Task: estimate the SevenNet-0 (machine-learned potential) result for tsumgallite (HGaO₂).
Answer: volume 8.5 Å³ per atom
Measurements on it find a volume of 8.19 Å³/atom (diffraction).

Q: What does PBEsol give for InGa2AlP4 in Cm?
A: The volume is 21.4 Å³ per atom.

Task: estimate the GFN1-xTB (tight binding) result for rock-salt AgCl (started as rocksalt).
Answer: volume 21.7 Å³ per atom
Experimentally, it has a volume of 21.33 Å³/atom (diffraction).

Task: estimate the PBE result for hexagonal La2O2S in P-3m1 (+6.75% shear strain between [11-20] and [1-100]).
Answer: energy relative to the unstrained cell 12.43 meV/atom and shear stress 2.950 GPa

Q: What does PBE give for orthorhombic MgFeO₂ in Pmmm, No. 47 (-0.5% biaxial strain in the (001) plane) (remark: doubtful)?
A: The longest distance from O to its first shell of neighbours is 2.157 Å.

Task: estimate the rev-vdW-DF2 result for W2Ti2SeTe7 in P3m1.
Answer: formation energy -0.35 eV per atom

Q: What does PW91 give for RhPtAl2 in P4/mmm (-2.25% biaxial strain in the (001) plane)?
A: The density of states within about 0.2 eV of the Fermi level is 0.553 states/eV per atom, the mean Fermi velocity is 4.648 10⁵ m/s, the energy relative to the unstrained cell is 9.469 meV/atom and the mean in-plane stress, positive in tension is -0.725 GPa.

Q: What does HSE06 give for monoclinic Cd₈Se₃Te₅ in Pm, No. 6 (Pm order with 33% unlike pairs)?
A: The calculated smallest direct gap is 1.113 eV.